compound & space group & case & functional & remark & result & lab value \\
\hline
titanium(IV) oxide (TiO2) & C2/m & keeping the HfO2 lattice & DFT-HSE06 & - & lowest zone-center optical phonon frequency (negative if imaginary) -310.6 cm^-1 & - \\
ScAgSe2 & P-3m1 & - & r²SCAN+rVV10 & doubtful: it includes the strain energy of another functional's geometry & formation energy -1.29 eV per atom & - \\
Ca1 O6 Sc2 Ti1 & R-3 & keeping the CaSc2HfO6 lattice & DFT-PBEsol & - & calculated VBM–CBM gap 3.41 eV & - \\
AgAuIn4 & P4/mmm & - & LAK & doubtful: it includes the strain energy of another functional's geometry & formation energy -0.11 eV per atom & - \\
monoclinic silicon monoarsenide & C2/m & - & PET-OMat-S+D3(BJ) (machine-learned potential) & without LO-TO splitting & highest phonon wavenumber at q = 0 (without LO–TO splitting) 508 cm^-1 & - \\
zirconium disulphide (ZrS2) & P63mc & - & r²SCAN+D3(BJ) & - & mean atomic volume 23.0 Å³ per atom & - \\
Al4 As1 Sb3 & P3m1 & - & GW (G0W0 from PBE) & - & calculated Eg^dir 0.976 eV & - \\
B2 CoFe & Pm-3m & -1.2% biaxial strain in the (110) plane & DFT-HSE06 & - & mean atomic volume 11.6 Å³ per atom & unstrained CoFe (Pm-3m): volume 11.66 Å³/atom (diffraction) \\
Al2 As2 Ga1 In1 Sb2 & Pm & - & DFT-r2SCAN & - & mean Ga–neighbor distance (4 nearest neighbors) 2.606 Å; mean Al–neighbor distance (4 nearest neighbors) 2.561 Å & - \\
MgPtO3 & Cmcm & - & GAM & - & calculated VBM–CBM gap 1.43 eV & - \\
Cd2 Ga1 Li1 S4 & I-42m & (001) in-plane biaxial strain of +3% & DFT (LDA) & - & strain energy Es 5.241 meV atom⁻¹; mean biaxial stress (tension positive) 1.313 GPa & - \\
Ta2Ru & P-3m1 & - & WC & - & calculated VBM–CBM gap 0.00 eV & - \\
theta-aluminium oxide & - & ε_[100] = +0.8%, uniaxial & DD-PBE0 & - & calculated VBM–CBM gap 7.97 eV & unstrained Al2O3 (θ, C2/m): band gap 7.4 eV \\
Hg6 S2 Se1 Te3 & Cm & keeping the Cd6S2Te3Se lattice & DFT-PBEsol & without LO-TO splitting & highest phonon wavenumber at q = 0 (without LO–TO splitting) 249 cm^-1 & - \\
Ca2HfZrSbP3 & Pm & +1% biaxial strain in the (001) plane & DFT-PBEsol & - & density of states within about 0.2 eV of the Fermi energy 0.192 states/eV per atom; strain energy Es 1.671 meV atom⁻¹; mean biaxial stress (tension positive) 1.245 GPa & - \\
Ge1 Ru1 V1 & P-6m2 & - & SCAN & - & density of states within about 0.2 eV of the Fermi energy 0.652 states/eV per atom; ⟨vF⟩ 4.405 10⁵ m/s & - \\
sodium zinc arsenate (NaZnAsO4) & I-4 & ε_[100] = +2%, uniaxial & DFT-PBEsol & - & static dielectric constant ε0 7.7 & - \\
CsAlSbH & R3m & - & PET-MAD-S 1.6 (machine-learned potential) & - & single-crystal elastic constant C44 16.59 GPa; isotropic Poisson ratio (VRH) 0.232; longitudinal acoustic velocity (polycrystalline average) 3.534 km s⁻¹; shear sound speed (polycrystalline) 2.088 km s⁻¹; Debye characteristic temperature from elastic data 223.2 K & - \\
F6 Hg1 Pd1 & R-3 & - & PET-OMat-S (machine-learned potential) & - & lowest zone-center optical phonon frequency (negative if imaginary) 94.48 cm^-1 & - \\
Cl1 F3 Pt2 Se2 & P1 & - & r²SCAN+rVV10 & - & lowest zone-center optical phonon frequency (negative if imaginary) 68.71 cm^-1 & - \\
F6 In1 Sb1 V1 & P3 & - & N12-SX & - & largest atomic spin magnetic moment 2.684 μ_B & - \\
Co1 Si2 W1 Zr1 & F222 & - & DFT-PBEsol & - & net magnetization 0.23 μB/atom & - \\
Ca1 O2 Sr1 & P4/mmm & at a pressure of 8 GPa & rigid-ion Morse (force field) & - & mean atomic volume 14.3 Å³ per atom & - \\
Ca2 H2 Te1 & I4/mmm & - & DFT-r2SCAN & - & electron effective mass 0.43 mₑ & - \\
boron nitride (BN) & F-43m & (111) in-plane biaxial strain of +1% & DD-RSH-CAM & - & calculated Eg^dir 11.58 eV & BN (hexagonal (h-BN), P63/mmc): smallest direct gap 6.4 eV (film, 300 K, photocurrent spectroscopy) \\
Au3 Li1 & P4/mmm & - & DFT-PBEsol & - & density of states within about 0.2 eV of the Fermi energy 0.260 states/eV per atom; directionally averaged bare plasma frequency 7.862 eV; ħω_p,ab 8.404 eV; c-axis unscreened plasma energy 6.649 eV; mean ρ0 × λ over crystal directions 9.917 10⁻¹⁶ Ω m²; ρλ perpendicular to the c-axis 9.033 10⁻¹⁶ Ω m² & - \\
Rh1 Sn2 & Fm-3m & (001) in-plane biaxial strain of -2% & DFT-HSE06 & - & density of states within about 0.2 eV of the Fermi energy 0.297 states/eV per atom; ⟨vF⟩ 10.00 10⁵ m/s; strain energy Es 9.428 meV atom⁻¹; mean biaxial stress (tension positive) -3.367 GPa & - \\
Ag1 Au1 Cu2 Si4 Sr2 & C222 & - & DFT (LDA) & - & calculated VBM–CBM gap 0.00 eV & - \\
Fe1 Pt1 Si2 & P4/mmm & - & mBEEF & - & density of states within about 0.2 eV of the Fermi energy 0.260 states/eV per atom; ⟨vF⟩ 7.983 10⁵ m/s; degree of spin polarisation around EF 16.65 %; largest atomic spin magnetic moment 1.581 μ_B & - \\
Ni1 Pd5 Ti2 & I4/mmm & - & DFT-r2SCAN & - & density of states within about 0.4 eV of the Fermi energy 0.806 states/eV per atom; highest Gamma-point phonon wavenumber of the calculated cell 259.8 cm^-1; mixing enthalpy with respect to Pm-3m TiNi3 and Pm-3m TiPd3 32.23 meV atom⁻¹ & - \\
Ti3MnAu8 & Immm & - & PBEsol+DMFT & - & calculated VBM–CBM gap 0.00 eV & - \\
Ag3 Al1 Sn2 Sr6 & C2 & ε_[001] = +2%, uniaxial & DFT-PBEsol & - & a 10.62 Å; cell parameter along the b axis 11.88 Å; unit cell dimension c 6.631 Å; density ρ 4.790 g/cm³; ⟨dNN⟩ 3.031 Å; smallest first-neighbour distance of silver 2.682 Å & - \\